CuInW2O8 in No. 15 was studied in HSE06, where its theoretical band-gap energy equals 2.14 eV.
Within B1WC, CoSiO3 in Pmma is found to have a theoretical band-gap energy of 2.76 eV.
Au2GeTe3 in No. 36 (in the Au2SiTe3 lattice) was studied in r2SCAN+D3(BJ), where its theoretical band-gap energy equals 0.59 eV.
Al5C3N in P63mc (+1.5% biaxial strain in the (10-10) plane) was studied in HSE12s, where its theoretical band-gap energy equals 1.44 eV. Experimentally, unstrained Al5C3N (alloy, P63/mmc) has a band gap of 2.2 eV.
BaMg2AgGa in No. 107 was studied in r2SCAN+D3(BJ)-ATM, where its theoretical band-gap energy equals 0.00 eV.
Zn3Cd2HgTe6 in P3m1 was studied in LDA (remark: doubtful: the gap is so narrow that the bands may be crossed or inverted), where its theoretical band-gap energy equals 0.14 eV.
Within B3PW91, CuCrO2 in Cmcm (+1.5% uniaxial strain along [100]) is found to have a theoretical band-gap energy of 3.51 eV. In the lab, unstrained CuCrO2 (R-3m) shows a band gap of 3.2 eV.
GaAlInB2N5 in No. 8 (biaxially strained by -2.4% in the (001) plane) was studied in GW (G0W0 from r2SCAN), where its theoretical band-gap energy equals 3.26 eV.
Within r²SCAN, RbO3 (rubidium ozonide) in No. 4 is found to have a theoretical band-gap energy of 0.00 eV.
Within PBEsol, BiF3 in Cmcm is found to have a theoretical band-gap energy of 4.78 eV.
CaZnO2 in No. 141 was studied in PBEsol, where its theoretical band-gap energy equals 2.41 eV.
L12 Pt3In in Pm-3m was studied in HISS, where its theoretical band-gap energy equals 0.00 eV. In the lab, it shows a band gap of 0 eV (Cu3Au type, a metal, no gap).
rock-salt zinc selenide (biaxially strained by +3% in the (001) plane) was studied in HSE03, where its theoretical band-gap energy equals 0.00 eV. Measurements on unstrained ZnSe (F-43m) find a band gap of 2.8 eV (0 K).
Au2AgIn2Sn in No. 115 (biaxially strained by -2.25% in the (001) plane) was studied in rMS-RPBEl, where its theoretical band-gap energy equals 0.00 eV.
Ga6P5As in No. 25 was studied in DD-RSH-CAM, where its theoretical band-gap energy equals 2.05 eV.
Within MVS, ordered LiAl0.5Ga0.5I4 in No. 5 (uniaxial [001] strain of -1.5%) is found to have a theoretical band-gap energy of 3.70 eV.
Within DD-RSH-CAM, Ca4BaTe5 in I4/mmm is found to have a theoretical band-gap energy of 2.54 eV.
Within PBEsol, La2YO3 in P-3m1 (+2.4% biaxial strain in the (0001) plane) is found to have a theoretical band-gap energy of 0.00 eV.
Within PBEsol, Ca3N2 (calcium nitride) in No. 164 (biaxially strained by -2.4% in the (10-10) plane) is found to have a theoretical band-gap energy of 1.72 eV. Measurements on unstrained Ca3N2 (α, anti-bixbyite, Ia-3) find a band gap of 1.55 eV.
Within LDA, NaAlHf2O6 in R3 is found to have a theoretical band-gap energy of 5.18 eV.
HfPdCuIn in No. 216 was studied in MS1, where its theoretical band-gap energy equals 0.00 eV.
Within r²SCAN, NaHgSb in P4/nmm is found to have a theoretical band-gap energy of 0.00 eV.
ordered Mg0.5Hg0.5Te in No. 156 was studied in r2SCAN+rVV10, where its theoretical band-gap energy equals 0.52 eV.
Within GLLB-SC, Ba2BiSbO6 in No. 148 (biaxially strained by +2% in the (0001) plane) is found to have a theoretical band-gap energy of 3.41 eV.